Experimentally, unstrained CdTe (F-43m) has a volume of 34.01 Å³/atom (diffraction).
Task: estimate the Stillinger-Weber (force field) result for cinnabar CdTe [P3121] (+1.2% biaxial strain in the (10-10) plane).
Answer: atomic volume 33 Å³ per atom

Q: What does HSE06 give for CHfSbTi [P6<sub>3</sub>mc] (remark: without LO-TO splitting)?
A: The highest-frequency Γ mode without LO–TO splitting is 584 cm^-1.

Task: estimate the HSE06 result for Co<sub>2</sub>Ge<sub>2</sub>Si [P-3m1].
Answer: DOS near E<sub>F</sub> (about ±0.2 eV) 0.262 states/eV per atom

Task: estimate the PBEsol result for AgGe<sub>2</sub>IrMg<sub>4</sub> [P-6m2].
Answer: lowest optical-branch frequency at the BZ center (negative for an imaginary mode) 18.96 cm^-1

Q: What does r²SCAN+D3(BJ) give for BrGaI<sub>2</sub> [C2/m]?
A: The E<sub>f</sub> is -0.9 eV atom⁻¹.

Q: What does PBEsol give for BeGeK<sub>2</sub>Te<sub>4</sub> [I-4] (+2% (001) biaxial strain)?
A: The lowest optical-branch frequency at the BZ center (negative for an imaginary mode) is 37.82 cm^-1, the orientationally averaged electronic relative permittivity ε<sub>r</sub>,∞ is 8.156 and the zero-frequency electronic refractive index (directional average) is 2.856.

Q: What does revTPSS give for Ba<sub>2</sub>O<sub>8</sub>SrV<sub>2</sub> [R-3m]?
A: The computed E<sub>g</sub> is 3.7 eV.

Task: estimate the MS2 result for Ca2Au2PSb [P3m1] (at 2 GPa).
Answer: DOS near E<sub>F</sub> (about ±0.2 eV) 0.134 states/eV per atom

Q: What does rVV10 give for ordered SnS<sub>1.5</sub>Te<sub>0.5</sub> [Pm] (lattice fixed to that of W<sub>2</sub>S<sub>3</sub>Te)?
A: The lowest optical-branch frequency at the BZ center (negative for an imaginary mode) is 58.13 cm^-1.

Task: estimate the r²SCAN-L result for N<sub>4</sub>RuTiW<sub>2</sub> [P-3m1].
Answer: atomic volume 10 Å³ per atom

Task: estimate the EAM (force field) result for MgZrNi4 [F-43m].
Answer: lowest optical-branch frequency at the BZ center (negative for an imaginary mode) 116.0 cm^-1

Q: What does HSE06 give for AlBeGaSeTe<sub>3</sub> [P1]?
A: The E<sub>f</sub> is -0.6 eV atom⁻¹.

Q: What does r²SCAN give for Pb<sub>5</sub>SiSn<sub>2</sub> [R3m]?
A: The E<sub>f</sub> is 0.2 eV atom⁻¹.

Task: estimate the PBEsol result for ordered Na<sub>0.5</sub>Li<sub>0.5</sub>HS [C2].
Answer: E<sub>f</sub> -0.7 eV atom⁻¹

Q: What does r²SCAN give for Ag<sub>3</sub>NbS<sub>2</sub>SeTe [Cm] (+1% (001) biaxial strain)?
A: The atomic volume is 30 Å³ per atom.

Q: What does PBEsol+DMFT give for Ag2LiRhH6 [P-3m1]?
A: The computed E<sub>g</sub> is 0.7 eV.